According to MACE-MPA-0 (machine-learned potential), rhombohedral BaTiO3 (under uniaxial strain of -1% in the [0001] direction) has a volume of 13.4 Å³ per atom. When unstrained BaTiO3 (R3m) is measured, the volume is 12.83 Å³/atom (diffraction). According to DFT (PBEsol), ordered CrW0.5Mo0.5N2 (P3m1) (-1.2% biaxial strain parallel to (0001)) (remark: doubtful) has a computed band gap of 0.00 eV. At the r2SCAN meta-GGA level, YTaO4 (P-4m2) (remark: doubtful) shows an electron effective mass of 0.90 electron masses. According to DFT (PBE), AlB2-type TaB2 (P6/mmm) (at a pressure of 6 GPa) has a resistivity times mean free path, ρλ (in the basal plane) of 5.827 10⁻¹⁶ Ω m² and a resistivity times mean free path, ρλ (along c) of 5.578 10⁻¹⁶ Ω m². According to PET-OMat-S (machine-learned potential), an isolated sheet of MnBi2S4 has a lowest optical phonon at the zone centre (negative if imaginary) of 28.95 cm⁻¹. At the r2SCAN meta-GGA level, FeNiGe2O6 (C2/c) shows a magnetic moment of 0.20 μB per atom. At the PET-OMAD-S (machine-learned potential) level, marcasite-type RuSb2 (Pnnm) shows a shear modulus (Hill average) of 72.00 GPa, a Young's modulus (Hill average) of 178.9 GPa, a Poisson's ratio (Hill average) of 0.242, a longitudinal speed of sound in a polycrystal of 4.827 km/s, a transverse speed of sound in a polycrystal of 2.815 km/s and an elastic Debye temperature of 337.0 K. Experimentally, RuSb2 (Pnnm) has a Debye temperature of 359 K (single crystal, calorimetric, specific heat). At the DFT (PBE) level, tetragonal ZrO2 (under uniaxial strain of -0.5% in the [110] direction) (remark: without LO-TO splitting) shows a highest zone-center phonon of 623 cm⁻¹. Experimentally, unstrained ZrO2 (tetragonal, P42/nmc) has a highest zone-centre phonon of 648 cm⁻¹ (powder, Raman spectroscopy). According to DFT (PBE), an isolated sheet of MgC12 has a density of states within about 0.2 eV of the Fermi level of 0.069 states/eV per atom. At the SevenNet-0 (machine-learned potential) level, FeNiB2 (Amm2) (under +0.75% shear between [001] and [010]) shows an energy relative to the unstrained cell of 0.112 meV/atom and a shear stress of 0.593 GPa. At the MACE-MPA-0+D3(BJ) (machine-learned potential) level, ordered Ta0.5Nb0.5P (Imm2) shows a volume of 15.0 Å³ per atom. At the GFN1-xTB (tight binding) level, InAlPAs (P3m1) (-0.5% biaxial strain in the (0001) plane) shows a volume of 23.6 Å³ per atom. At the MACE-MPA-0 (machine-learned potential) level, CdGeP2 (P-4m2) (at a pressure of 2 GPa) (remark: without LO-TO splitting) shows a highest zone-center phonon of 332 cm⁻¹. According to PBE0@PBE, SrHfO3 (P4/mbm) has a computed band gap of 6.23 eV. Experiment gives SrHfO3 (cubic perovskite, Pm-3m) a band gap of 6.1 eV. At the HSE06@PBE level, HfO2 (Pca21) shows a computed band gap of 6.23 eV. In experiments on HfO2 (phase not stated), the band gap is 6.0 eV. According to DFT (PBE), VRuSi (F-43m) has a density of states within about 0.2 eV of the Fermi level of 1.522 states/eV per atom and a mean Fermi velocity of 2.249 10⁵ m/s. At the PBE+U level, GdPt3In5Ga (Pmmn) shows a largest spin moment on one atom of 6.940 μB. At the SevenNet-0 (machine-learned potential) level, Sr2HfNbO6 (P4/mmm) shows a formation energy of -3.07 eV per atom. At the HSE06 hybrid DFT level, ordered Mg0.25Zn0.75O (Cm) shows a computed band gap of 3.14 eV. Experiment gives Mg0.25Zn0.75O (alloy, P63mc) a band gap of 3.83 eV (film, optical absorption). According to DFT (PBEsol), KBi2 (Fd-3m) (+1.2% biaxial strain in the (001) plane) (remark: doubtful) has a density of states within about 0.2 eV of the Fermi level of 0.605 states/eV per atom. At the PET-OMat-S (machine-learned potential) level, TiWNS (P-6m2) shows a lowest optical phonon at the zone centre (negative if imaginary) of 60.98 cm⁻¹. According to DFT (PBEsol), AlGa2Sb3 (P3m1) has an elastic Debye temperature of 263.2 K. At the SevenNet-0 (machine-learned potential) level, bcc Ru shows a volume of 13.8 Å³ per atom. Measurements on Ru (P63/mmc) find a volume of 13.55 Å³/atom (diffraction). According to PBE+U, K3Mn2O4 (Fddd) has a lattice constant a of 6.153 Å, a lattice constant b of 11.72 Å and a lattice constant c of 17.18 Å. At the DFT (PBEsol) level, Ga2TeSe (R-3m) shows a lattice constant a of 3.968 Å, a lattice constant c of 19.53 Å, a density of 6.473 g/cm³, a mean distance to the nearest neighbour of 2.782 Å, a shortest distance from Te to its first shell of neighbours of 2.870 Å and a longest distance from Te to its first shell of neighbours of 2.870 Å. At the PET-OMAD-S+D3(BJ) (machine-learned potential) level, Zn7S5Se2 (I-4m2) (+3.38% shear strain between [001] and [100]) shows an energy relative to the unstrained cell of 3.067 meV/atom and a shear stress of 1.495 GPa. According to PBE+D3(BJ), wurtzite InN (P63mc) (remark: doubtful) has an elastic constant C44 of 44.31 GPa, a Poisson's ratio (Hill average) of 0.327, a Vickers hardness (empirical estimate) of 7.578 GPa, a longitudinal speed of sound in a polycrystal of 5.366 km/s, a transverse speed of sound in a polycrystal of 2.721 km/s and an elastic Debye temperature of 362.0 K. As measured, it has a Vickers hardness of 11.2 GPa and a Debye temperature of 660 K (wurtzite, calorimetric, calorimetry). As measured, InN (P63mc) has a C44 of 55 GPa (film, grazing-incidence inelastic x-ray scattering). According to DFT (PBEsol), ordered Cd0.5Zn0.5Ge2O5 (Amm2) (-0.8% biaxial strain parallel to (001)) has a longest distance from Zn to its first shell of neighbours of 2.289 Å and a strain normal to the (001) plane of 0.950 %. According to PET-OMat-S (machine-learned potential), Hf4Ti3C3N4 (I4mm) has a formation energy of -1.43 eV per atom. According to rSCAN, TiO2 (P3121) (under uniaxial strain of +0.5% in the [0001] direction) has an electron effective mass of 1.22 electron masses. Experimentally, unstrained TiO2 (anatase, I41/amd) has an electron mass of 1 m_e (smallest effective mass, slightly oxygen-deficient). At the DFT (PBEsol) level, WTiS3Se (P3m1) (at the lattice parameters of WSnS3Se) shows a density of states within about 0.2 eV of the Fermi level of 0.356 states/eV per atom. At the DFT (PBE) level, ordered MgZr0.5Ti0.5O3 (Fm-3m) shows a volume of 12.5 Å³ per atom.